First-principles data

Compound & Symmetry & Case & Method & Remark & Bulk modulus [GPa] & lab value \\
\hline
Rb2CsNbSe4 (rubidium cesium niobium selenide) & I-42m & - & SevenNet-0 (machine-learned potential) & doubtful: it relaxed to a cell whose proportions differ from the given one's by over 8% & 12 & - \\
Cr3MoRu2 & R-3m & - & MACE-MPA-0 (machine-learned potential) & - & 320 & - \\
intermetallic VTiRh6 & P4/mmm & - & PET-MAD-S 1.6 (machine-learned potential) & - & 226 & - \\
NaLiTe (sodium lithium telluride) & P4/nmm & - & MACE-MPA-0 (machine-learned potential) & - & 25 & - \\
intermetallic MoNi2 & P6/mmm & - & GGA-PBEsol & - & 261 & - \\
intermetallic ZrTiPd & P4/nmm & - & GGA-PBEsol & - & 143 & - \\
La2AsTe & P4/mmm & - & HSE06 hybrid DFT & - & 66 & - \\
intermetallic Hf3Rh6Zn2Ga & Immm & - & GGA-PBEsol & - & 206 & - \\
RbSnAs (rubidium tin arsenide) & P3m1 & - & GGA-PBEsol & - & 27 & - \\
intermetallic AlPt & Pm-3m & lattice parameters set to ScPt values & DFT-LDA & - & 77 & - \\
BaSrNb2O6 & Fm-3m & - & GGA-PBEsol & - & 189 & - \\
intermetallic Ca5Ga & P4/mmm & - & GGA-PBEsol & - & 22 & - \\
zirconium silicon sulfide (ZrSiS) & P4/nmm & - & PET-OMAD-S (machine-learned potential) & - & 131 & bulk modulus 141 GPa (tetragonal PbFCl-type, high-pressure synchrotron XRD) \\
CdSnPAs & I212121 & - & GGA-PBEsol & - & 59 & - \\
Ti6Nb3Ni2Pd & Cmmm & - & MACE-MPA-0 (machine-learned potential) & - & 137 & - \\
intermetallic CdIr2Sn2 & P-3m1 & - & GGA-PBEsol & - & 149 & - \\
Zr2WAu & Fm-3m & - & GGA-PBEsol & - & 169 & - \\
Cs2MnCl5Br & I4mm & - & GGA-PBEsol & - & 12 & - \\
intermetallic MgHfIrAl & F-43m & - & GGA-PBEsol & - & 142 & - \\
MgCd2ZnTe4 & R3m & - & GGA-PBEsol & - & 41 & - \\
intermetallic GdPdZn2Al & Imm2 & - & HSE06 hybrid DFT & - & 86 & - \\
InAlO3 (indium aluminum oxide) & R3m & - & SevenNet-0+D3(BJ) (machine-learned potential) & - & 187 & - \\
Al2P2Se5S & Cm & - & PET-OMAD-S+D3(BJ) (machine-learned potential) & - & 28 & - \\
intermetallic Ru2PtAl3 & P4/mmm & - & GGA-PBEsol & - & 215 & - \\
Pb2HfGeN4 & Cm & - & GGA-PBEsol & - & 88 & - \\
intermetallic HfRuIrAl & F-43m & - & rev-vdW-DF2 & - & 221 & - \\
intermetallic MgLaAgAu & R3m & - & GGA-PBEsol & - & 68 & - \\
Ir2PtNiAl2 & P4mm & - & BEEF-vdW & - & 210 & - \\
Ba2AuP (barium gold phosphide) & Fm-3m & - & vdW-DF2 & - & 36 & - \\
Mg2Sc2Ir4B (magnesium scandium iridium boride) & I4/mmm & - & GGA-PBEsol & - & 164 & - \\
Cd3HgSTe3 & Pm & - & Stillinger-Weber (force field) & - & 46 & - \\
MgZn3Si4O12 & C2 & - & SevenNet-0 (machine-learned potential) & - & 108 & - \\